Computed values

VMn [Pm-3m], double counting: fixed, bands: pbesol, kelvin: 600 / PBEsol+DMFT at 600 K with a fixed double counting, paramagnetic / energy gap from paramagnetic DMFT: 0.0 eV / DFT+DMFT mass enhancement factor: 1.33 / Sommerfeld constant per formula unit calculated within DMFT: 2.6 mJ/(mol K²) / largest long-lived local moment along one axis in paramagnetic DMFT: 0.17 μ_B / highest DMFT-calculated instantaneous local moment along the quantization axis: 1.98 μ_B
RbLi(NO3)2 [No. 19] / r2SCAN meta-GGA / crystallographic density D_x: 2.54 g/cc / cohesive energy per atom: 3.92 eV per atom
Co3NiAlSi3 [No. 146], (10-11) facet, non-spin-polarized / r2SCAN meta-GGA / surface energy γ: 2.12 J/m2
Cr2SiOSe4 [No. 51] / r2SCAN+rVV10 / heat of formation: -0.89 eV per atom
CaBi2ZrS6 [No. 13] / r2SCAN meta-GGA / heat of formation: -1.21 eV per atom
Ti8VMo3Al4 [Pmm2] / r2SCAN meta-GGA / rigidity modulus: 61.5 GPa / elastic modulus: 161 GPa
SrMnN2 [No. 14] / r2SCAN meta-GGA / volume: 14.7 Å³ per atom
Mn3Zn2Ge5 [Amm2] / r2SCAN meta-GGA / crystallographic density D_x: 6.29 g/cc / energy relative to competing phases: 49 meV/atom / cohesive energy per atom: 3.25 eV per atom / density of states at the Fermi energy: 0.30 per eV per atom
Y3GaO6 [No. 11] / r2SCAN meta-GGA / magnetic moment: 0.00 μB per atom
Ba3YN3 [No. 12] / r2SCAN meta-GGA / heat of formation: -0.93 eV per atom
Ba3CS [No. 2], compare: mixture / RPBE against the same mixture relaxed again / RPBE energy relative to the mixture of competing phases: 17 meV/atom
Sc3Co4Pd2In2Sn [Immm], (132) surface / r2SCAN+rVV10 / workfunction: 4.18 eV
La2MgPtSe5 [No. 14] / r2SCAN+rVV10 / heat of formation: -1.65 eV per atom
RbNaCoMnSe3 [No. 2] / r2SCAN meta-GGA / largest atom-resolved magnetic moment: 4.10 μ_B / magnetization: 0.00 T / energy by which FM order is favored over the best competing order: -196 meV per magnetic atom
calcium carbonate [No. 62] / r2SCAN meta-GGA / volume: 10.3 Å³ per atom [experimental value: volume 11.35 Å³/atom (diffraction)]
chrysoberyl (beryllium aluminum oxide) / r2SCAN meta-GGA / volume: 8.1 Å³ per atom [experimental value: volume 8.14 Å³/atom (diffraction)]
BaB2C4 [No. 63] / r2SCAN meta-GGA / crystallographic density D_x: 3.66 g/cc / cohesive energy per atom: 6.70 eV per atom / density of states at the Fermi energy: 0.034 per eV per atom
GeSi2O6 [No. 5] / r2SCAN meta-GGA / crystallographic density D_x: 3.21 g/cc / energy relative to competing phases: 29 meV/atom / cohesive energy per atom: 5.95 eV per atom
CaNbO3 [No. 161] / r2SCAN meta-GGA (remark: the magnetic order is undecided) / largest atom-resolved magnetic moment: 0.09 μ_B / magnetization: 0.03 T / magnitude of the spin polarisation of the Fermi-level density of states: 10 %
V2Mn2Fe2Si5 [No. 72], double counting: fixed, kelvin: 600 / PBEsol+DMFT at 600 K with a fixed double counting / magnetic-ion character at the poorer band edge in DMFT, set to 0 if gapless or if a wide band determines the gap: 0.00 %
Fe7Al8 [No. 123] / r2SCAN meta-GGA / magnetic moment: 0.11 μB per atom
BaSrTiF6 [No. 7] / r2SCAN+U / largest atom-resolved magnetic moment: 1.30 μ_B / magnetization: 0.00 T / energy by which FM order is favored over the best competing order: -2 meV per magnetic atom
Al2SeF4 [C2/m] / r2SCAN+rVV10 / crystallographic density D_x: 3.32 g/cc / energy relative to competing phases: 40 meV/atom / cohesive energy per atom: 5.14 eV per atom
silver antimony disulfide [No. 227] / r2SCAN meta-GGA / crystallographic density D_x: 5.72 g/cc / energy relative to competing phases: 70 meV/atom / cohesive energy per atom: 3.02 eV per atom [experimental value: AgSbS2 (miargyrite, C2/c): density 5.26 g/cm³]
Ba2Bi2OSe4 [No. 19] / r2SCAN meta-GGA / volume: 30.3 Å³ per atom
BAsO3 [No. 146], (2-1-13) facet / r2SCAN+rVV10 / surface energy γ: 0.15 J/m2
BiP2O6F [No. 2] / r2SCAN+rVV10 / crystallographic density D_x: 4.63 g/cc / energy relative to competing phases: 37 meV/atom / cohesive energy per atom: 4.99 eV per atom
Co2B6O9F3(NO3) [No. 146] / HSE06+D3 / B (HSE06): 54 GPa / shear modulus (HSE06): 32 GPa / Young's modulus E from the HSE06 hybrid functional: 79 GPa
ZrV2O5 [No. 63] / HSE06 hybrid DFT / calculated lowest direct bandgap: 3.11 eV / crystallographic density D_x: 4.62 g/cc
Cu3TiO4 [No. 12] / r2SCAN+U / crystallographic density D_x: 5.29 g/cc / energy relative to competing phases: 20 meV/atom
CuFeRh2O5 [No. 187] / r2SCAN+U / heat of formation: -1.10 eV per atom
CoPd2Be3 [No. 164], double counting: fixed, bands: pbesol, kelvin: 600 / PBEsol+DMFT at 600 K with a fixed double counting, paramagnetic / energy gap from paramagnetic DMFT: 0.0 eV / DFT+DMFT mass enhancement factor: 1.35 / Sommerfeld constant per formula unit calculated within DMFT: 4.5 mJ/(mol K²) / largest long-lived local moment along one axis in paramagnetic DMFT: 0.14 μ_B / highest DMFT-calculated instantaneous local moment along the quantization axis: 1.26 μ_B